Calculated properties

Compound & Space group & Case & experimental value & Functional & Remark & Result \\
\hline
InGa5AsBi5 & P3m1, no. 156 & - & - & HSE & - & DOS within ~0.4 eV of EF 0.046 states/eV per atom \\
RbCoS2 & R-3m & - & - & RPA@r2SCAN & doubtful: it includes the strain energy of another functional's geometry & E_f -0.79 eV per atom \\
monoclinic Cu2SiS3 & - & +3.6% [100]/[010] shear strain & unstrained Cu2SiS3 (Cc): band gap 2.56 eV (powder) & DD-RSH-CAM & - & computed minimum direct energy gap 3.011 eV \\
TiNbCo2Cu & Ama2, no. 40 & - & - & HSE & - & computed electronic band gap 0.00 eV \\
CaCrBr6 & R-3 & - & - & LDA & - & total magnetic moment per atom 0.25 μ_B/atom \\
Cu2Bi2O2SSe & P4mm, no. 99 & - & - & MACE-MPA-0+D3(BJ) (machine-learned potential) & - & E_f -0.83 eV per atom \\
AuPbTeF & P4/nmm, no. 129 & in the unit cell of AgPbTeF & - & HSE & - & computed minimum direct energy gap 1.595 eV \\
K2MgCoH6 & P-3m1 & at 5 GPa & - & PET-OMAD-S (machine-learned potential) & - & mean atomic volume 11.6 Å³/atom \\
PdTe (palladium monotelluride) & F-43m, no. 216 & - & - & GGA-PBEsol & - & bulk modulus B0 81 GPa \\
CdInGaGeN4 & I-4, no. 82 & -3% axial strain along [100] at fixed cross-section & - & MACE-MPA-0 (machine-learned potential) & - & E_strain 7.749 meV per atom; uniaxial stress σ (positive in tension) -6.139 GPa \\
Sr2InAg4Ga3 & P-4m2, no. 115 & - & - & PET-OMAD-S (machine-learned potential) & - & C44 25.77 GPa; Poisson's ratio (Voigt–Reuss–Hill average) 0.354; longitudinal wave speed cL in a polycrystal 3.492 km/s; S-wave velocity of the polycrystalline material 1.661 km/s; θD from the mean sound velocity 198.6 K \\
Cr3W3Ge2 & R32, no. 155 & - & - & MACE-MPA-0 (machine-learned potential) & - & Hill-averaged shear modulus GH 114.1 GPa; modulus of elasticity (Hill average) 298.9 GPa; C11 398.3 GPa; C12 179.5 GPa; C13 194.1 GPa; C33 426.9 GPa \\
Ag3Au3O4 & R-3m, no. 166 & under uniaxial strain of +1.2% in the [0001] direction & - & MACE-MPA-0 (machine-learned potential) & - & E_strain 0.358 meV per atom; uniaxial stress σ (positive in tension) 0.542 GPa \\
C16Co3CrNO14 & P21/m & at 6 GPa & - & HSE & - & computed minimum direct energy gap 2.961 eV \\
CoPtSi & P63/mmc, no. 194 & - & - & SevenNet-l3i5 (machine-learned potential) & - & bulk modulus B0 273 GPa \\
TaCo5 & P-62m & - & - & EAM (force field) & without LO-TO splitting & highest phonon wavenumber at q = 0 (without LO–TO splitting) 311 cm-1 \\
CrSb3Se6S2 & C2/m & - & - & r2SCAN+rVV10 & - & mean atomic volume 24.7 Å³/atom \\
Be2Zn3S3Te2 & R3m, no. 160 & +3.6% [0001]/[1-100] shear strain & - & r2SCAN+SOC & - & computed minimum direct energy gap 0.782 eV \\
ScYAsSb & R3m & - & - & HISS & - & mean atomic volume 24.9 Å³/atom \\
Zn2Gd & Fd-3m & -1% uniaxial strain along [110] & - & GGA-PBEsol & - & mean atomic volume 18.4 Å³/atom \\
C8H18N2S4 & C2/m, no. 12 & - & - & SevenNet-l3i5+D3(BJ) (machine-learned potential) & doubtful: it relaxed to a cell whose proportions differ from the given one's by over 8% & mean atomic volume 10.0 Å³/atom \\
La3RuGa & Fmmm, no. 69 & - & - & GGA-PBEsol & - & mean atomic volume 25.2 Å³/atom \\
SrS3 (strontium trisulfide) & Aea2, no. 41 & (001) biaxial strain, ε∥ = +2.4%, ε⊥ = 0 & - & LDA & - & electron effective mass 0.65 m_0 \\
Mo4GeC2P & P-6m2, no. 187 & - & - & SCAN+rVV10 & - & DOS within ~0.2 eV of EF 0.596 states/eV per atom \\